Ti3N4 [R-3m] | PBEsol | K0: 235 GPa [measured: Ti3N4 (I-43d): bulk modulus = 290 GPa (X-ray P-V equation of state in a diamond anvil cell)]
rhombohedral Ga7NAs6 [R3], keeping the Al7NAs6 lattice | GW (G0W0 from r²SCAN) | computed lowest direct band-gap energy E_dir: 1.304 eV
CsKPdC2 [P3m1] | PBEsol (remark: doubtful) | harmonic mean of the directional hole effective masses: 0.593 m_e
AlTe [R3m], at 2 GPa | r²SCAN+rVV10 | computed E_gap: 0.83 eV
rhombohedral Zn3Hg4Se2Te5 [R3m] | Stillinger-Weber (force field) (remark: without LO-TO splitting) | highest optical phonon frequency at Γ: 291 cm⁻¹
Ti3ReNi2 [P4/mmm] | PET-OMat-S (machine-learned potential) | formation enthalpy: -0.41 eV/atom
YTlSe3 [R3m] | HLE16 | average electron effective mass: 0.25 m_e
L12 Zn3Nb | RPA@r²SCAN | formation enthalpy: -0.20 eV/atom
Pt4I3Br5 [P1] | r²SCAN | crystallographic density Dx: 6.888 g/cc | mean NN distance: 2.490 Å | length of lattice vector a: 6.450 Å | unit-cell edge length b: 6.786 Å | unit-cell edge length c: 8.796 Å | mean interatomic distance between iodine and its 2 nearest neighbouring atoms: 2.602 Å
trigonal Al2ZrSr3O9 [P-3m1] | optB88-vdW | electronic density of states near the Fermi level (within about 0.4 eV): 0.560 states/eV per atom
tetragonal ZrHf3Ge4Sb4 [I4mm] | r²SCAN+SOC | electronic density of states near the Fermi level (within about 0.4 eV): 0.329 states/eV per atom
CsCl-type strontium monotelluride | evGW@r²SCAN | computed E_gap: 1.69 eV [measured: SrTe (Fm-3m): smallest direct gap = 3.6 eV (optical spectroscopy)]
CdZn5SSe5 [Cm] | AM05 | V/N: 22.9 Å³/atom
rhombohedral InCdPSe [R3m] | MVS | harmonic mean of the directional hole effective masses: 0.278 m_e
triclinic AlInCuLiTeS3 [P1] | PET-OMAD-S+D3(BJ) (machine-learned potential) | transverse acoustic velocity vT in polycrystalline form: 2.216 km/s | Debye temperature (elastic): 267.6 K
trigonal Zn8SO7 [P3m1] | r²SCAN | highest Γ-point phonon frequency of the simulation cell: 537.6 cm⁻¹ | energy relative to the composition-weighted average of ZnO and ZnS in their P63mc forms: 47.75 meV per atom
A15 AuV3 [Pm-3n] | PET-MAD-S 1.6 (machine-learned potential) (remark: without LO-TO splitting) | highest optical phonon frequency at Γ: 250 cm⁻¹
trigonal Ni2ScCaAs2 [P-3m1] | PBEsol (remark: without LO-TO splitting) | highest optical phonon frequency at Γ: 287 cm⁻¹
EuGe2-type barium silicide, uniaxial strain ∥ [11-20]: -1.6% | rMS-RPBEl | electronic density of states near the Fermi level (within about 0.2 eV): 0.270 states/eV per atom | mean magnitude of the group velocity on the Fermi surface: 5.630 10⁵ m/s | E_strained − E_unstrained: 1.995 meV per atom | σ_uniaxial (tensile > 0): -1.579 GPa
rhombohedral Zn5HgS4Te2 [R3] | PBEsol | c13: 38.21 GPa | c33: 121.3 GPa | c44: 21.56 GPa | νH: 0.317 | speed of sound (longitudinal, polycrystalline): 4.240 km/s | transverse acoustic velocity vT in polycrystalline form: 2.197 km/s
rhombohedral In2MgSiO6 [R3] | B3LYP | computed lowest direct band-gap energy E_dir: 4.399 eV
trigonal Sn3SSe2Te3 [P3m1], keeping the Pt3SSe2Te3 lattice | HSEsol+SOC | computed E_gap: 0.00 eV
Au2SnGeBr6 [R-3] | PBEsol | crystallographic density Dx: 5.968 g/cc | mean NN distance: 2.598 Å | length of lattice vector a: 7.179 Å | unit-cell edge length c: 19.91 Å | average Au-site bond length (6 nearest neighbors): 3.275 Å
Sc2ZnGa [Fm-3m] | LAK | V/N: 19.2 Å³/atom